Calculated properties

Compound & Space group & Case & Theory & Result & experiment \\
\hline
LaGa$_{3}$Al & I4mm, tetragonal & - & LDA & cell volume per atom 19.7 Å^3/atom & - \\
ZnIn$_{2}$SnN$_{4}$ & I$\bar{4}$, tetragonal & - & PBEsol+D3(BJ) & cell volume per atom 14.4 Å^3/atom & - \\
Zr$_{2}$VWCo$_{2}$Si$_{4}$ & C222, orthorhombic & - & r²SCAN & cell volume per atom 15.0 Å^3/atom & - \\
AlPS$_{3}$Se & P1, triclinic & (001) plane strained biaxially by +1.6% & r²SCAN & lowest Γ-point phonon frequency excluding acoustic modes (imaginary reported as negative) 81.79 1/cm; mean clamped-ion dielectric constant 4.926; directionally averaged long-wavelength refractive index 2.219 & - \\
La$_{2}$CuPS$_{5}$ & Ima2, orthorhombic & - & GGA-PBEsol & lowest Γ-point phonon frequency excluding acoustic modes (imaginary reported as negative) 20.14 1/cm; mean clamped-ion dielectric constant 10.78; directionally averaged long-wavelength refractive index 3.283 & - \\
tetragonal LaVO$_{4}$ & - & - & PET-OMAD-S (machine-learned potential) & cell volume per atom 15.5 Å^3/atom & LaVO4 (P21/c): volume = 13.91 Å³/atom (diffraction) \\
TaRu$_{3}$ & I4/mmm, tetragonal & - & GGA-PBEsol & ρ$_{0λ}$ within the basal plane 5.814 10⁻¹⁶ Ω m²; ρλ figure of merit for c-axis transport 5.667 10⁻¹⁶ Ω m² & - \\
KNaTeBr$_{6}$ & P312, trigonal & uniaxial strain ε = +0.5% along [11$\bar{2}$0] & r²SCAN & calculated E$_{g}$^dir 2.858 eV & - \\